First-principles data

When VPd<sub>2</sub>Au (P4/mmm) (uniaxially strained by -1.5% along [100]) is calculated with TM, the calculated band gap is 0.00 eV. We ran HSEsol on ReGe (P2<sub>1</sub>3) and found that its calculated band gap is 0.00 eV. When LiKSTe4 (I-4) is calculated with r2SCAN meta-GGA, the calculated band gap is 0.35 eV. When RbPtO6Br (P312) (on the lattice of RbPtO6I) is calculated with HSE06 hybrid DFT, the calculated band gap is 2.54 eV. We ran HSE06 hybrid DFT on KTl2TaO4 (Cm) (-1.5% biaxial strain in the (001) plane, other dimensions held) and found that its calculated band gap is 3.77 eV. We ran r2SCAN meta-GGA on YAgAuIn (I-4m2) and found that its calculated band gap is 0.00 eV. We ran CAM-B3LYP on 2H-WTe2 (P63/mmc) (+0.8% biaxial strain in the (0001) plane) and found that its calculated band gap is 3.48 eV. When WTe2 (Pmn21) is measured, the band gap is 0.07 eV (nanostructure, 1 layer, micro-focus laser ARPES at 30-40 K). When ordered In<sub>0.2</sub>Ga<sub>0.8</sub>As (I-4m2) (fixed InGa<sub>4</sub>P<sub>5</sub> cell) is calculated with HSE06 hybrid DFT, the calculated band gap is 1.75 eV. When In0.2Ga0.8As (alloy, F-43m) is measured, the band gap is 1.13 eV (film, 300 K, direct, epitaxial single crystal on (100) GaAs, n = 1e17 to 1e18 cm-3, electroreflectance). When PtPdAgGa (P4mm) (fixed PtPdAgAl cell) is calculated with r²SCAN+SOC, the calculated band gap is 0.00 eV. We ran DFT (PBEsol) on In2O3 (Pbcn) (+3% biaxial strain in the (001) plane) and found that its calculated band gap is 0.61 eV. Experiment gives unstrained In2O3 (Ia-3) a band gap of 2.61 eV (indirect). We ran AM05 on L10 PdCd and found that its calculated band gap is 0.00 eV. When Cs<sub>2</sub>InBiIBr<sub>5</sub> (P1) is calculated with HSE06 hybrid DFT, the calculated band gap is 1.15 eV.